| Crystal | Symmetry | Functional | Volume [Å³ per atom] | experiment |
|---|---|---|---|---|
| ThTi<sub>2</sub>O<sub>6</sub> (thorium titanate) | C2/c | HSE06 | 12.1 | volume = 12.11 Å³/atom (diffraction) |
| Ba2MnO4 | I4/mmm | r²SCAN+U | 14.6 | - |
| MgHg2Cd2Te5 | I-4m2 | r2SCAN | 35.0 | - |
| Ta<sub>2</sub>W<sub>3</sub>Mo<sub>4</sub> | P-3m1 | r2SCAN | 16.1 | - |
| CsCl-type LiPd | - | PBEsol | 12.7 | volume = 13.31 Å³/atom (diffraction) |
| TeSO<sub>4</sub> | Cc | r²SCAN+rVV10 | 14.4 | - |
| SrAg<sub>2</sub>SiSe<sub>4</sub> | I-42m | r²SCAN+rVV10 | 24.6 | - |
| IrCuAl2 | Cmme | r²SCAN+rVV10 | 13.2 | - |
| K2B2S7 | C2/c | r²SCAN+rVV10 | 22.1 | volume = 22.50 Å³/atom (diffraction) |
| ordered MgTe<sub>0.2</sub>Se<sub>0.8</sub> | I-4m2 | r2SCAN | 27.6 | - |
| ordered GeTe<sub>0.8</sub>Se<sub>0.2</sub> | I4/mmm | r²SCAN+rVV10 | 25.4 | - |
| ordered Hf<sub>0.25</sub>Ti<sub>0.75</sub>N | Pm-3m | r²SCAN-L | 10.2 | - |